First-principles data

When the Sn_{Ta} defect (site 2 of 2) in Ta3NbC4 in Cmmm (1 in 12) is calculated with PET-OMAD-S (machine-learned potential), the energy of substitution is 5.3 eV.

When the (11-20) surface of GaVC2 in P3m1 (6.7 Å film) is calculated with DFT (PBE), the DOS near EF (about ±0.2 eV) is 0.480 states/eV per atom.

When the (100) facet of NbGeSb in P4/nmm (7.4 Å film) is calculated with DFT (PBEsol), the mean nearest-neighbour (NN) spacing is 2.703 Å, the geometric slab thickness excluding atomic radii is 5.571 Å and the minimum distance between any two atoms is 2.603 Å.

Experiment gives TaC (phase not stated) a mean surface energy of 1.29 J/m² (1373 K). We ran r2SCAN meta-GGA on the (110) facet of rocksalt TaC in Fm-3m (7.8 Å film) and found that its surface energy γ is 3.5 J/m².

We ran LAK on the neutral V_{Ti} defect in ZrTiN2 in R-3m (28-atom cell, from the pure elements) (remark: doubtful: it includes the strain energy of another functional's geometry) and found that its formation enthalpy is 2.1 eV.

When a two-dimensional (2D) nanosheet of TiS2 in P-3m1 (1 layer) is calculated with DFT-LDA (remark: doubtful: it includes the strain energy of another functional's geometry), the ΔHf is -1.4 eV per atom.

We ran DFT (PBEsol) on the Sc_{Hf} defect (site 1 of 2) in Hf3ZrO8 in Amm2 (1 in 6) (remark: doubtful: the moment doesn't fit the electron count, so bands are partly filled on this k-mesh) and found that its M_tot per cell is 0.775 Bohr magnetons and its maximum spin magnetic moment on a single atom is 0.124 Bohr magnetons.

When the (100) surface of TaSiAs in P4/nmm (10.4 Å film) is calculated with DFT (PBEsol), the DOS near EF (about ±0.2 eV) is 0.443 states/eV per atom.

When the Sb_{Si} defect in 3C-SiC in F-43m (1 in 16) is calculated with LAK (remark: doubtful: it includes the strain energy of another functional's geometry), the energy of substitution is 4.8 eV.

When W substituting for Sc in B2 ScAl in Pm-3m (1 in 16) is calculated with PET-OMat-S (machine-learned potential), the energy of substitution is 2.0 eV.

When the (010) facet of CoNiF4 in Cmmm (6.7 Å film) is calculated with DFT (PBE), the E_vac − E_VBM is 6.0 eV.

We ran optB88-vdW on a two-dimensional (2D) nanosheet of WSSe in Cm (1 layer) and found that its E_vac − E_VBM is 5.5 eV.

We ran DFT (PBE) on a neutral Al vacancy (next to 6 Al and 6 Ni) in TiNi2Al3 in P-3m1 (24-atom cell) and found that its average outward displacement of the defect's nearest neighbors is -0.014 Å and its largest displacement magnitude among host-lattice atoms is 0.064 Å.

We ran PET-OMat-S (machine-learned potential) on the neutral V_{C} defect in Hf4CN3 in Pm-3m (32-atom cell, from the pure elements) and found that its formation enthalpy is 1.9 eV.

We ran DFT (PBEsol) on the (110) surface of LiZn in Pm-3m (17.2 Å film) and found that its surface energy γ is 0.6 J/m².

As measured, the (110) surface of ZnTe (F-43m) has an ionisation energy of 5.76 eV ((110) face). When the (110) facet of ZnTe (13.1 Å film) is calculated with DFT (PBEsol), the E_vac − E_VBM is 5.2 eV.

In experiments on Cd2V2O7 (C2/m), a = 7.088, b = 9.091, c = 4.963 Å (on the paper's own axes). We ran DFT (PBE) on thortveitite-type Cd2V2O7 and found that its lattice constant a is 7.154 Å, its cell length b is 9.174 Å and its unit cell dimension c is 5.053 Å.

When antiperovskite Ca3PbO in Pm-3m is calculated with MACE-MPA-0 (machine-learned potential), the maximum zone-centre phonon frequency ω_max of the modelled cell is 250.3 1/cm.

We ran AM05 on the neutral V_{Ga} defect in GaP (32-atom cell) (remark: doubtful: the moment doesn't fit the electron count, so bands are partly filled on this k-mesh) and found that its M_tot per cell is 1.889 Bohr magnetons and its maximum spin magnetic moment on a single atom is 0.149 Bohr magnetons.

We ran PET-OMat-S (machine-learned potential) on CsRb3Ga4S8 in C2 and found that its bulk modulus B is 14 GPa.

In experiments on LiGaO2 (R-3m), a = 2.911, c = 14.47 Å (α, trigonal). We ran r2SCAN meta-GGA on α-LiGaO2 in R-3m and found that its lattice constant a is 2.913 Å and its unit cell dimension c is 14.39 Å.

We ran DFT (PBE) on a slab cut parallel to the (11-20) plane of In2SbBi (about 7 Å thick ({110} on the underlying cubic axes)) and found that its E_vac − E_VBM is 4.4 eV.

When the (010) facet of Ga3AlN4 in Cm (6.4 Å film) is calculated with WC, the E_vac − E_VBM is 5.9 eV.

When Mg2SnGeO6 in R3 is calculated with DFT (PBE), the calculated largest Eg near the Fermi energy is 2.359 eV and the calculated highest occupied to lowest unoccupied eigenvalue gap is 2.359 eV.